Task: estimate the HSE06 result for NiAs-type magnesium telluride (uniaxially strained by -1% along [1-100]).
Answer: volume 25.9 Å³ per atom
When unstrained MgTe (P63mc) is measured, the volume is 33.00 Å³/atom (diffraction).

Q: What does PBEsol give for Sn$_{2}$Pd$_{5}$ (P4/mmm, tetragonal)?
A: The formation energy is -0.51 eV per atom.

Task: estimate the r2SCAN result for Sr2UZnO6 (Fm-3m).
Answer: formation energy -2.97 eV per atom

Task: estimate the GW (G0W0@PBEsol) result for ZrBi$_{12}$O$_{20}$ sillenite.
Answer: computed smallest direct gap 3.590 eV

Q: What does PBEsol+SOC give for ZrVCrN$_{3}$ (P3m1, trigonal)?
A: The density of states within about 0.2 eV of the Fermi level is 0.483 states/eV per atom, the largest spin moment on one atom is 2.234 μB and the largest orbital moment on one atom, in size is 0.023 μB.

Task: estimate the TM result for Tl$_{2}$SeCl$_{4}$Br$_{2}$ (I4/mmm, tetragonal) (under biaxial strain of -1.5% in the (001) plane).
Answer: mean electron effective mass 0.55 electron masses

Task: estimate the PBEsol result for AlScAgLiSe$_{4}$ (Ama2, orthorhombic).
Answer: energy relative to the I-4 order 63.20 meV/atom and hole mass (harmonic mean over directions) 1.098 m_e

Task: estimate the LDA result for HfCr$_{4}$Se$_{8}$ (P-3m1, trigonal) (remark: doubtful: it includes the strain energy of another functional's geometry).
Answer: formation energy -0.55 eV per atom

Q: What does PBEsol give for MnFe8Pt3Pd4 (P4mm)?
A: The net magnetic moment is 1.77 μB per atom.

Task: estimate the r2SCAN result for NbAu$_{3}$Te$_{4}$ (P-43m, cubic).
Answer: lattice constant a 6.273 Å, density 8.032 g/cm³ and mean distance to the nearest neighbour 2.718 Å

Task: estimate the r2SCAN result for wurtzite AlN (P63mc) (+4.5% shear strain between [1-100] and [11-20]).
Answer: computed band gap 4.86 eV
When unstrained AlN (P63mc) is measured, the band gap is 6.3 eV (direct).

Task: estimate the HSE06 result for Cd$_{4}$ZnS$_{4}$Se (P1, triclinic) (uniaxially strained by -0.5% along [010]).
Answer: computed band gap 2.12 eV

Task: estimate the r2SCAN result for BaCuZn2 (Cmcm) (+3% biaxial strain in the (100) plane).
Answer: computed band gap 0.00 eV

Q: What does r2SCAN give for CdCa$_{2}$BaSi$_{2}$O$_{8}$ (P-3m1, trigonal) (at the lattice parameters of BaCa$_{2}$MgSi$_{2}$O$_{8}$)?
A: The mean distance to the nearest neighbour is 1.799 Å and the mean distance from the Cd site to its 6 nearest neighbours is 2.143 Å.

Q: What does PBEsol give for NbCsI$_{5}$Cl (P1, triclinic) (at the lattice parameters of RbNbI$_{5}$Cl) (remark: doubtful)?
A: The mean electron effective mass is 1.04 electron masses.

Task: estimate the PBEsol result for cubic CaSiO3 perovskite (Pm-3m) (-1.5% biaxial strain in the (001) plane).
Answer: energy relative to the unstrained cell 5.460 meV/atom and mean in-plane stress, positive in tension -6.627 GPa